Calculated properties

Compound	Space group	Case	expt.	Theory	Remark	Result
ZnO	R-3m	in the NiO lattice	unstrained ZnO (hexagonal, point group 6mm, P63mc): longitudinal speed of sound = 6400 m/s (single crystal, extensional mode); unstrained ZnO (wurtzite, P63mc): Debye temperature = 416 K (extrapolated to 0 K); unstrained ZnO (zincite, P63mc): transverse speed of sound = 2.95 km/s	MACE-MPA-0 (machine-learned potential)	-	longitudinal speed of sound in a polycrystal 7.027 km/s; transverse speed of sound in a polycrystal 3.392 km/s; elastic Debye temperature 534.2 K
HgTe	F-43m	-	HgTe (zinc blende, F-43m): highest zone-centre phonon = 116 cm⁻¹ (film, 1.5 K, resonant Raman scattering)	vdW-DF-cx	without LO-TO splitting	highest zone-center phonon frequency 108 cm-1